Crystal, Space group, Case, Functional, Remark, Result, experimental value
Ca3MgC6, No. 6, -, DD-PBE0, -, calculated VBM–CBM gap 2.09 eV, -
face-centered cubic aluminium, -, -, DFT (PBEsol), -, electronic DOS in a window of about ±0.2 eV centered on the Fermi energy 0.385 states/eV per atom; mean magnitude of the group velocity on the Fermi surface 14.91 10⁵ m/s; direction-averaged ωp 12.43 eV; direction-averaged ρλ 5.041 10⁻¹⁶ Ω m², "plasma energy 14.9 eV, product of resistivity and mean free path 7.6 10⁻¹⁶ Ω m² (single crystal, by Fuchs' model, residual resistivity against thickness)"
BaZn, No. 63, -, MACE-MPA-0 (machine-learned potential), doubtful: it relaxed to a cell whose proportions differ from the given one's by over 8%, formation energy from the elements -0.16 eV per atom, -
Pb4Be2S3Se3, No. 12, -, MACE-MPA-0 (machine-learned potential), -, formation energy from the elements -0.49 eV per atom, -
Ti2Pd2InGa, P-6m2, -, optB88-vdW, doubtful: it includes the strain energy of another functional's geometry, formation energy from the elements -0.50 eV per atom, -
copper(I) aluminate (CuAlO2), No. 166, -, WC, -, median ħω of optical transitions 6.463 eV, -
Sn2GeSi9, No. 156, -, hybrid DFT (HSE06), -, mean atomic volume 22.5 Å³ per atom, -
HfTiAg4Al2, No. 187, -, PET-OMat-S (machine-learned potential), -, formation energy from the elements -0.04 eV per atom, -
HgPbS, No. 156, -, DFT (r2SCAN), doubtful: it relaxed to a cell whose proportions differ from the given one's by over 8%, mean atomic volume 29.3 Å³ per atom, -
Ta2WGe2Si4, C222, -, BLYP, doubtful: it includes the strain energy of another functional's geometry, formation energy from the elements 0.09 eV per atom, -
ordered Sn0.5Si0.5O2, No. 82, under 2.5 GPa, DFT (r2SCAN), -, calculated VBM–CBM gap 3.89 eV, -
Ag4SrP2, No. 166, -, hybrid DFT (HSE06), -, calculated VBM–CBM gap 0.00 eV, -
ScInGeAl, P-1, -, hybrid DFT (HSE06), -, calculated VBM–CBM gap 0.00 eV, -
MgCdHg2S4, P3m1, -, DFT (r2SCAN), -, mh* (harmonic average over directions) 0.282 m_e, -
LiTiPdTl, No. 216, -, BEEF-vdW, -, lowest zone-center optical phonon frequency (negative if imaginary) 140.3 cm-1, -
aluminium arsenide (AlAs), No. 136, uniaxial strain ε = -2.4% along [110], DFT (r2SCAN), -, "strain energy 3.271 meV atom⁻¹; uniaxial stress (+ tensile, − compressive) -1.780 GPa", -
ordered Mg0.25Zn0.75Se, No. 6, -, DFT (r2SCAN), -, mean atomic volume 23.6 Å³ per atom, -
Li2InGaS4, No. 82, -, DFT (PBEsol), without LO-TO splitting, highest optical phonon frequency at Γ 391 cm-1, -
LaNiAl2, No. 63, -, HISS, -, mean atomic volume 19.7 Å³ per atom, -
Ti2WIn, No. 123, uniaxial strain ε = +3% along [110], HSE03+SOC, -, calculated VBM–CBM gap 0.00 eV, -
BiIn2SbTe6, No. 6, biaxially strained by +1.5% in the (001) plane, DFT (LDA), doubtful: the gap is so narrow that the bands may be crossed or inverted, calculated minimum vertical band gap 0.280 eV, -
ZrCoNiSi2, No. 119, -, SCAN, -, electronic DOS in a window of about ±0.2 eV centered on the Fermi energy 0.369 states/eV per atom; near-EF spin polarization 10.54 %; highest spin moment of any atom 1.054 μB, -
WCo, No. 51, biaxially strained by +0.75% in the (001) plane, DFT (PBEsol), -, lowest zone-center optical phonon frequency (negative if imaginary) 70.21 cm-1, -
AgCdAlS3, No. 8, -, SevenNet-0 (machine-learned potential), -, formation energy from the elements -0.70 eV per atom, -
AgRhS2, No. 166, -, DFT (PBEsol), -, mh* (harmonic average over directions) 0.878 m_e; Voigt–Reuss–Hill shear modulus 25.42 GPa; Young's modulus (Voigt–Reuss–Hill average) 70.50 GPa; second-order elastic constant C11 136.6 GPa; second-order elastic constant C12 61.61 GPa, -
Ta4AuC2P, No. 187, -, OFR2, -, electronic DOS in a window of about ±0.2 eV centered on the Fermi energy 0.375 states/eV per atom, -
Ca3Hf2ZrN6, No. 12, -, r²SCAN+SOC, doubtful, average electron effective mass 0.29 m_e, -
In4Ga3P2As5, R3m, -, PET-OMAD-S (machine-learned potential), -, lowest zone-center optical phonon frequency (negative if imaginary) 26.69 cm-1; isotropic average of the lattice thermal conductivity tensor at room temperature 11.04 W/(m·K); lattice thermal conductivity perpendicular to the c axis at room temperature 11.80 W/(m·K); κL along the c axis at room temperature 9.502 W/(m·K); orientation-averaged phonon thermal conductivity at room temperature for isotopically pure material 11.09 W/(m·K), -
Ag2ZnZrTe4, I-4, -, DFT (PBEsol), -, second-order elastic constant C13 43.98 GPa; second-order elastic constant C33 59.62 GPa; second-order elastic constant C44 9.22 GPa; Poisson's ratio (Voigt–Reuss–Hill average) 0.416; longitudinal acoustic velocity (polycrystalline average) 3.176 km s⁻¹; polycrystalline transverse sound velocity 1.203 km s⁻¹, -
ilmenite-type ZnTiO3, R-3, "+2.4% biaxial strain in the (0001) plane, other dimensions held", DFT (PBEsol), -, strain energy 17.69 meV atom⁻¹; mean biaxial stress (tension positive) 10.98 GPa, -
SrCaPt3Zn, R3m, -, PET-OMAD-S (machine-learned potential), without LO-TO splitting, highest optical phonon frequency at Γ 225 cm-1, -
TlSe-type In0.5Ga0.5Te, -, "+2% equibiaxial strain in (110), other strain components zero", PET-MAD-S 1.6 (machine-learned potential), -, strain energy 4.226 meV atom⁻¹; mean biaxial stress (tension positive) 1.037 GPa, -